Q: What does MACE-MPA-0 (a learned potential that was trained on PBE), at its own relaxed structure and not DFT's give for 1T-ZrS2 (space group P-3m1)?
A: The V/N is 24.5 Å³ per atom.

Task: estimate the r2SCANh result for geikielite (MgTiO3) (space group R-3) (on the r2SCAN structure).
Answer: calculated E_g (direct) 4.99 eV
When MgTiO3 (R-3) is measured, the band gap is 3.7 eV (geikielite).

Q: What does rev-vdW-DF2 give for rutile NiF2 (space group P42/mnm)?
A: The local spin moment on Ni is 1.59 μ_B.
In the lab, it shows an ordered moment of 2 μB (rutile, for Ni).

Task: estimate the PBEsol result for orthorhombic LuFeO3 (space group Pnma).
Answer: lattice constant a 5.566 Å, length of lattice vector b 7.485 Å and unit-cell edge length c 5.144 Å
As measured, LuFeO3 (Pnma) has a = 5.215, b = 5.554, c = 7.564 Å (orthorhombic perovskite, Pbnm setting, powder XRD, on the paper's own axes).

Q: What does vdW-DF3-opt2 give for AlB2-type VB2 (space group P6/mmm)?
A: The V/N is 7.8 Å³ per atom.
Measurements on it find a volume of 7.82 Å³/atom (diffraction).

Q: What does LDA give for KVO3 (space group Pbcm)?
A: The high-frequency dielectric constant is 3.56.

Task: estimate the PBE+D3 result for Rb3Ti3O(PO4)3(P2O7) (space group Pca21).
Answer: calculated bandgap 2.70 eV
Experimentally, it has a band gap of 3.54 eV (orthorhombic, UV-Vis diffuse reflectance).

Q: What does PBE0 give for Cr2SiO4 (space group Fddd)?
A: The local spin moment on Cr is 3.01 μ_B.